Simulation summary

According to r2SCAN meta-GGA, monoclinic ordered Ga<sub>0.2</sub>Al<sub>0.8</sub>As (Cm) (-2% uniaxial strain along [001]) has a lattice constant a of 13.29 Å, a lattice constant b of 4.032 Å, a lattice constant c of 9.631 Å, a density of 4.063 g/cm³, a mean distance to the nearest neighbour of 2.432 Å and a shortest distance from As to its first shell of neighbours of 2.430 Å.
At the PET-MAD-S 1.6 (machine-learned potential) level, FeAs2 (Pnnm) shows a volume of 15.0 Å³ per atom. When it is measured, the volume is 15.24 Å³/atom (diffraction).
According to HSEsol, MgTiGeO5 (Amm2) (+4.5% biaxial strain in the (100) plane, other dimensions held) has a computed band gap of 3.86 eV.
According to DFT-LDA, InGaSe2Te (R3m) (remark: doubtful) has a density of states within about 0.2 eV of the Fermi level of 0.314 states/eV per atom.
At the PBE+D3 level, orthorhombic BrF<sub>3</sub> (Cmc2<sub>1</sub>) (-0.5% biaxial strain in the (001) plane) shows an electron effective mass of 1.47 electron masses.
At the WC level, MgLiP (P-62m) shows a computed smallest direct gap of 0.625 eV.
At the PBE+D3(BJ) level, trigonal HgMg<sub>2</sub>SeTe<sub>2</sub> (P3m1) (+2.4% biaxial strain in the (0001) plane) shows a lowest optical phonon at the zone centre (negative if imaginary) of 19.54 cm⁻¹.
According to DFT-LDA, hexagonal ordered TiSi<sub>0.5</sub>Ge<sub>0.5</sub> (P-6m2) (+2% biaxial strain in the (11-20) plane, other dimensions held) has a mean Fermi velocity of 2.830 10⁵ m/s, an energy relative to the unstrained cell of 11.72 meV/atom and a mean in-plane stress, positive in tension of 5.484 GPa.
According to DFT (PBEsol), rhombohedral ZnNi<sub>3</sub>O<sub>4</sub> (R-3m) (+1% biaxial strain in the (0001) plane) has a computed band gap of 0.68 eV.
At the DFT (PBE) level, monoclinic Rb<sub>2</sub>LaLuS<sub>4</sub> (C2/m) shows a density of 4.423 g/cm³, a mean distance to the nearest neighbour of 2.905 Å, a lattice constant a of 15.54 Å, a lattice constant b of 4.157 Å, a lattice constant c of 7.217 Å and a β of the conventional cell of 99.01 °.
At the HSE06 hybrid DFT level, trigonal ordered Ga<sub>0.5</sub>Sc<sub>0.5</sub>N (P3m1) shows a computed smallest direct gap of 3.539 eV.
At the r2SCAN meta-GGA level, monoclinic ordered MnSe<sub>0.5</sub>Te<sub>0.5</sub> (P2/m) shows a volume of 22.5 Å³ per atom.